| Crystal | Space group | System | experiment | Functional | Remark | Highest spin moment of any atom [μ_B] |
|---|---|---|---|---|---|---|
| K3Co2Cl7 | I4/mmm | - | - | HSE | - | 2.715 |
| CuCrP2O7 | C2 | - | - | r²SCAN | - | 3.070 |
| V2MoO6 | P4_2/mnm | - | - | HSE | - | 1.090 |
| Cd3MnO4 | Pm-3m | -4.5% uniaxial strain along [001] | - | r²SCAN | - | 4.516 |
| spherocobaltite (CoCO3) | - | +3% uniaxial strain along [0001], other dimensions held | - | PBE+U | - | 2.772 |
| Gd2SeCl4 | C2/c | - | - | PBE+U | - | 6.860 |
| Cr2Te3 | R-3 | - | Cr2Te3 (trigonal, Cr-deficient NiAs-type, P-31c): ordered moment = 2.6 μB (for Cr, neutron diffraction) | DFT-LDA | - | 2.506 |
| TiMn2NbO8 | Cmmm | - | - | GGA-PBEsol | not the ground state; doubtful: differences from other cells or methods may come from unequal k-meshes, smearings or other settings | 2.386 |
| Li8VO6 | R-3 | +0.75% biaxial strain in the (0001) plane | - | PW91 | - | 0.941 |
| NaMn3Fe4O12 | Im-3 | - | - | r²SCAN | - | 3.880 |
| SrFe2HfO6 | R3 | - | - | r²SCAN | - | 3.976 |
| Li5Fe2Mn5O12 | C2 | - | - | r²SCAN | - | 4.230 |